hybrid DFT (HSE06) run on InAsO₄ (indium arsenate) [Cmcm] finished: calculated bandgap = 3.4 eV
hybrid DFT (HSE06) run on CaPtAs [P-6m2], keeping the LaPtAs lattice finished: calculated bandgap = 0.0 eV [experiment: unstrained CaPtAs (I41md): band gap = 0 eV (a metal, no gap)]
BEEF-vdW run on BaIrRhB₂ [F222] finished: calculated bandgap = 0.0 eV
hybrid DFT (HSE06) run on NaAlTe2 [P-4m2] finished: calculated bandgap = 1.9 eV
HSE12 run on FeMn [Pm-3m] finished: calculated bandgap = 0.0 eV
TM run on Ni2In-type magnesium stannide finished: calculated bandgap = 0.0 eV [experiment: Mg2Sn (Fm-3m): band gap = 0.36 eV]
r2SCANh+SOC run on NaBaSrO6I [F-43m] finished: calculated bandgap = 4.4 eV
r2SCAN0 run on Li₂TlCl₃ [Immm] finished: calculated bandgap = 5.7 eV
HISS run on Ca₂SnS₄ [Pbam] finished: calculated bandgap = 2.2 eV [experiment: Ca2SnS4 (orthorhombic): band gap = 2.32 eV]
hybrid DFT (HSE06) run on Ca₂Rh₃Ni [R-3m], +2% [1-100] uniaxial strain finished: calculated bandgap = 0.0 eV
N12 run on Cu2CdTiS4 [I-42m] finished: calculated bandgap = 0.8 eV
r2SCAN+D3(BJ)-ATM+SOC run on K₂SCl₄IBr [I4] finished: calculated bandgap = 1.6 eV
r2SCAN+D3(BJ)+SOC run on Hf₃TaC [Pm-3m] finished: calculated bandgap = 0.0 eV
evGW0@r2SCAN run on ScInGa₂N₄ [I-4], keeping the YInGa₂N₄ lattice finished: calculated bandgap = 2.6 eV
DFT-LDA run on theta-Al2O3 [C2/m] finished: calculated bandgap = 4.8 eV [experiment: band gap = 7.4 eV (θ)]
GFN1-xTB (tight binding) run on InB₃N₂As₂ [Amm2] (remark: doubtful: it relaxed to a cell whose proportions differ from the given one's by over 8%) finished: calculated bandgap = 0.0 eV
TASK run on CsLaO2 [P63/mmc] finished: calculated bandgap = 4.5 eV
rSCAN run on ZnTe (zinc telluride) [P6₄22], [0001]–[1-100] shear strain: +4.5% finished: calculated bandgap = 0.9 eV [experiment: unstrained ZnTe (phase not stated): band gap = 2.25 eV (direct, mainly room-temperature values)]
hybrid DFT (HSE06) run on zircon-type scandium vanadate [I4₁/amd] finished: calculated bandgap = 4.2 eV [experiment: optical gap = 3.49 eV (77 K, lowest band of the luminescence excitation spectrum)]
revPBE0 run on CdZn₃Se₂Te₂ [Cm] finished: calculated bandgap = 2.2 eV
DFT (PBEsol) run on Sr₂BiNbO₆ [C2/m] finished: calculated bandgap = 1.9 eV
HSE06+D3(BJ) run on W₃MoS₃Se₅ [P3m1], pressurized to 1.5 GPa finished: calculated bandgap = 0.8 eV
hybrid DFT (HSE06) run on In₂SSe₂ [Cm] finished: calculated bandgap = 1.2 eV
hybrid DFT (HSE06) run on InGa₄P₂Sb₃ [I-4m2], keeping the InGa₄P₂As₃ lattice (remark: doubtful: a control may not isolate what it is meant to, or may not be quite as described) finished: calculated bandgap = 1.0 eV
DFT-LDA run on TiWCr₂ [Fm-3m] finished: calculated bandgap = 0.0 eV
hybrid DFT (HSE06) run on ZrSi5N8 [F-43m] finished: calculated bandgap = 4.5 eV
HSEsol run on fcc copper finished: calculated bandgap = 0.0 eV [experiment: band gap = 0 eV (a metal, no gap)]
DFT-LDA run on MgZrNi₄ [F-43m] finished: calculated bandgap = 0.0 eV
r2SCAN+rVV10+SOC run on NaScOsH6 [F-43m], on the lattice of NaLaOsH6 finished: calculated bandgap = 2.2 eV
HSE03 run on CsRb3Te2 [P-4m2] finished: calculated bandgap = 2.3 eV
HISS+SOC run on stannite-type Cu₂CdSiTe₄ finished: calculated bandgap = 1.5 eV
M06-2X run on AgCr₂BiF₈ [I422] finished: calculated bandgap = 6.6 eV